r2SCAN+D3(BJ) predicts that HfZrTiTe6 (Cm) has a mean atomic volume of 29.6 A^3/atom.

hybrid DFT (HSE06) predicts that CaAg6Ge2 (P4/mmm) has a mean atomic volume of 19.5 A^3/atom.

PET-OMat-S (machine-learned potential) gives monoclinic Au3LuAs2 (C2/m, No. 12) (pressurized to 2.5 GPa) a mean atomic volume of 20.0 A^3/atom.

MACE-MPA-0 (machine-learned potential) predicts that CrMoRu6 (P-6m2) has a mean atomic volume of 14.0 A^3/atom.

HSE06+D3 predicts that rhombohedral C4Cl3CoO4Si (R3, No. 146) has a mean atomic volume of 19.9 A^3/atom.

PET-MAD-S 1.6 (machine-learned potential) gives PbCdSn2Se4 (Cmme) a mean atomic volume of 26.8 A^3/atom.

When NbRh (P4/mmm) is measured, the volume is 15.38 Å³/atom (diffraction). TM gives NbRh (P4/mmm) a mean atomic volume of 15.5 A^3/atom.

SevenNet-0 (machine-learned potential) predicts that CaCoNi2Ga4 (R-3m) has a mean atomic volume of 15.6 A^3/atom.

DFT (PBEsol) predicts that cubic Cu4RhTa (F-43m, No. 216) has a mean atomic volume of 12.4 A^3/atom.

Experiment gives CF4 (C2/c) a volume of 13.28 Å³/atom (diffraction). r2SCAN+rVV10+SOC gives monoclinic perfluoromethane (C2/c, No. 15) a mean atomic volume of 11.9 A^3/atom.

DFT (r2SCAN) predicts that trigonal Mg2SiS4 (P-3m1, No. 164) (-1% [11-20] uniaxial strain) has a mean atomic volume of 19.8 A^3/atom.

DFT (PBEsol) predicts that monoclinic Nb2Se5 (C2/m, No. 12) has a mean atomic volume of 26.5 A^3/atom.

PET-OMat-S (machine-learned potential) predicts that tetragonal NpSbTe (P4/nmm, No. 129) has a mean atomic volume of 28.4 A^3/atom.

DFT (PBEsol) predicts that tetragonal GaAlNi12Fe2 (I4/mmm, No. 139) has a mean atomic volume of 10.8 A^3/atom.

DFT (LDA) predicts that tetragonal TaLaN2O (P4mm, No. 99) has a mean atomic volume of 13.2 A^3/atom.

EAM (force field) predicts that orthorhombic Al4Co4TaTi3 (Pmm2, No. 25) ((001)-plane biaxial strain: -0.5%) (remark: doubtful: it relaxed to a cell whose proportions differ from the given one's by over 8%) has a mean atomic volume of 14.9 A^3/atom.

DFT (r2SCAN) gives monoclinic NbHfSiGe (P21/m, No. 11) a mean atomic volume of 16.7 A^3/atom.

Experiment gives unstrained Gd2O3 (Ia-3) a volume of 15.70 Å³/atom (diffraction). SOGGA11 gives hexagonal gadolinium sesquioxide ((10-10)-plane biaxial strain: +1.5%) a mean atomic volume of 14.6 A^3/atom.

DFT (r2SCAN) gives rhombohedral ScAsO3 (R3m, No. 160) a mean atomic volume of 14.5 A^3/atom.

SevenNet-l3i5 (machine-learned potential) predicts that monoclinic NiPdPtCr (P2/m, No. 10) ((010)-plane biaxial strain: -0.8%) has a mean atomic volume of 13.5 A^3/atom.

rev-vdW-DF2 predicts that orthorhombic PTe (Cmcm, No. 63) has a mean atomic volume of 24.4 A^3/atom.

DFT (LDA) predicts that tetragonal GaAuS2 (I-42d, No. 122) has a mean atomic volume of 20.5 A^3/atom.

PET-MAD-S 1.6 (machine-learned potential) predicts that orthorhombic ordered HgSi0.25Ge0.75 (Pmm2, No. 25) has a mean atomic volume of 26.8 A^3/atom.

r2SCAN+rVV10 gives trigonal Ni3Co4Pt (P3m1, No. 156) a mean atomic volume of 11.4 A^3/atom.

DFT (r2SCAN) gives orthorhombic NbZr2Sb (Ama2, No. 40) a mean atomic volume of 20.8 A^3/atom.

DFT (r2SCAN) predicts that tetragonal ordered Mg0.25Zn0.75Pt (I4/mmm, No. 139) has a mean atomic volume of 14.5 A^3/atom.

In experiments on HgCsBr3 (Pm-3m), the volume is 38.42 Å³/atom (diffraction). DFT (PBEsol) predicts that cubic HgCsBr3 (Pm-3m, No. 221) has a mean atomic volume of 34.0 A^3/atom.

GFN1-xTB (tight binding) predicts that orthorhombic ordered InP0.2As0.8 (Imm2, No. 44) has a mean atomic volume of 27.8 A^3/atom.

Experiment gives C6H16ClN (P31c) a volume of 8.60 Å³/atom (120 K, diffraction). r2SCAN+D3(BJ) gives C6H16ClN (P31c) a mean atomic volume of 8.3 A^3/atom.

DFT (r2SCAN) predicts that orthorhombic MoTi2Ge2Si4 (C222, No. 21) has a mean atomic volume of 14.3 A^3/atom.

HSE06+D3(BJ) predicts that monoclinic TaBiS4 (P2/m, No. 10) has a mean atomic volume of 22.0 A^3/atom.

PET-MAD-S 1.6 (machine-learned potential) predicts that Cu2Au3Sb (Cmmm) has a mean atomic volume of 16.9 A^3/atom.